GaAl₃As₄ (space group No. 6), neutral As vacancy (site 7 of 8), pure-element reservoirs, 32-atom supercell / SevenNet-0 (machine-learned potential) / formation energy E_f: 3.47 eV
ZnCdAl₄O₈ (space group No. 216) / MACE-MPA-0+D3(BJ) (machine-learned potential) / polycrystalline shear modulus in the Voigt-Reuss-Hill approximation: 77.17 GPa / aggregate Young's modulus Y (VRH): 203.7 GPa / highest Gamma-point phonon wavenumber of the calculated cell: 809.5 1/cm / formation energy referenced to the Fd3̄m phases of ZnAl₂O₄ and CdAl₂O₄: 10.65 meV atom⁻¹ / Poisson's ratio (Voigt–Reuss–Hill average): 0.319 / longitudinal wave velocity of the polycrystalline aggregate: 7.724 km s⁻¹
Na₃Hg (space group No. 139) / SCAN / density of states within about 0.4 eV of the Fermi energy: 0.435 states/eV per atom
(112̄0)-oriented hcp Ir surface, slab thickness = 8.3 Å / PBE / surface energy: 2.70 J m⁻²
MoB₄ (space group No. 71), neutral H interstitial, in the boron-rich limit, using a cell of 40 atoms / PBEsol / formation energy E_f: 1.18 eV
(112̄0)-oriented NiAs-type MnSb surface, slab thickness = 6.1 Å / PBE / E_vac − E_F: 4.33 eV
Ag10P2S8ICl3 (space group Cm) / PBE / E_f: -0.27 eV per atom
NiCo₂S₄ (space group No. 141), neutral Ni vacancy, 28-atom supercell / PBEsol / density of states within about 0.4 eV of the Fermi energy: 0.566 states/eV per atom
NbN (space group No. 109), neutral H interstitial, 36-atom supercell / r2SCAN / calculated largest spacing between adjacent energy levels near the Fermi level: 0.510 eV / calculated energy separation between the highest filled and lowest empty states: 0.000 eV [measured: undoped NbN (Fm-3m): band gap 0 eV (a metal, no gap)]
(100)-oriented orthorhombic RuB₂ surface, slab thickness = 11.4 Å / r2SCAN / surface energy: 2.69 J m⁻²
beta-Mn₂V₂O₇ (space group No. 12) / PBE / a-axis lattice constant: 6.419 Å / lattice parameter b: 8.762 Å / unit-cell edge length c: 5.056 Å / crystallographic density D_x: 3.870 g/cm³ / average nearest-neighbor distance ⟨d_NN⟩: 1.806 Å / conventional-cell β: 102.3 degrees [measured: a = 6.713, b = 8.725, c = 4.969 Å (beta, monoclinic, diffraction, on the paper's own axes), density 3.79 g/cm³ (thortveitite type, pycnometry)]
SrSbSe₂F (space group No. 129), freestanding sheet, N = 2 layers / PBE+D3(BJ) / E_vac − E_F: 4.80 eV
Ge₃Si (space group No. 160), Sb at the Ge position (next to 4 Ge), on 1 of 48 sublattice sites / PET-MAD-S 1.6 (machine-learned potential) / substitution energy E_sub: 0.72 eV
In₂SeS (space group No. 160), freestanding sheet, N = 4 layers / PBE+D3(BJ) / cleaving energy: 0.31 J m⁻²
(010)-oriented ZrTiSi₂ surface (space group No. 31), slab thickness = 6.7 Å / PBEsol / average nearest-neighbor distance ⟨d_NN⟩: 2.481 Å / film thickness (nucleus to nucleus): 5.145 Å / shortest nearest-neighbor distance: 2.399 Å
TaNb5N6 (space group P-62m), (10-10) surface, 4.4 Å film / RPBE (remark: doubtful: it includes the strain energy of another functional's geometry) / surface energy: 2.81 J m⁻²
ZnTe (space group F-43m), (110) surface, 10.7 Å film / HSE06 / conduction band minimum below the vacuum level: 3.10 eV [measured: ZnTe (F-43m): electron affinity 3.5 eV (approximate value)]
AlB3P4 (space group P-43m) / PBEsol (remark: doubtful) / static relative permittivity: 10.5
GaSc2BN4 (space group Aem2) / PBE / crystallographic density D_x: 4.306 g/cm³ / average nearest-neighbor distance ⟨d_NN⟩: 1.777 Å / a-axis lattice constant: 8.532 Å / lattice parameter b: 6.364 Å / unit-cell edge length c: 6.434 Å / average distance from Sc to its 4 nearest neighbors: 2.244 Å
Ge-I / PBEsol / average volume per atom: 23.0 A^3/atom [measured: volume 22.63 Å³/atom (diffraction)]
(0001)-oriented Ni₂Ga₃ surface (space group No. 164), slab thickness = 14.8 Å / r2SCAN / calculated band-gap energy: 0.00 eV
brookite TiO2 (space group Pbca), (010) surface, 9.3 Å film / PBE / calculated band-gap energy: 2.61 eV [measured: bulk TiO2 (brookite, Pbca): band gap 3.2 eV (direct)]
(111)-oriented Cu3Au-type NbIr₃ surface, slab thickness = 4.5 Å / PW91 / E_vac − E_F: 4.49 eV
In2PSb (space group P3m1), (11-20) surface, 6.6 Å film / PBEsol / conduction band minimum below the vacuum level: 4.40 eV
Pb₂SSe (space group No. 31) / MACE-MPA-0 (machine-learned potential) / E_f: -0.56 eV per atom
NbCo6Ge6 (space group P6/mmm), (10-11) surface, 3.7 Å film / PBEsol / surface energy: 1.75 J m⁻²
polar orthorhombic HfO₂ (space group No. 29) / r2SCAN / calculated minimum direct band gap: 5.144 eV [measured: HfO2 (monoclinic, P21/c): smallest direct gap 5.61 eV (powder, 300 K, diffuse reflectance)]
Ti2Mo2CN3 (space group Imm2), (100) surface, 5.7 Å film / MACE-MPA-0 (machine-learned potential) / surface energy: 2.04 J m⁻²
NiAgIn3 (space group P3m1), (11-20) surface, 9.3 Å film / LDA (remark: doubtful: it includes the strain energy of another functional's geometry) / surface energy: 0.94 J m⁻²
Al4HfZrC5 (space group R3m), neutral Al vacancy (site 2 of 4), 33-atom cell / PBE / density of states within about 0.4 eV of the Fermi energy: 0.271 states/eV per atom
CrB, (001) surface slab, ca. 9 Å thick / r2SCAN (remark: doubtful) / density of states within about 0.2 eV of the Fermi energy: 0.566 states/eV per atom / spin polarization P close to the Fermi level: 18.41 % / highest spin magnetic moment among all atomic sites: 2.356 μB
HfNbCN (space group R3m), neutral N vacancy, 28-atom cell / LDA / density of states within about 0.4 eV of the Fermi energy: 0.338 states/eV per atom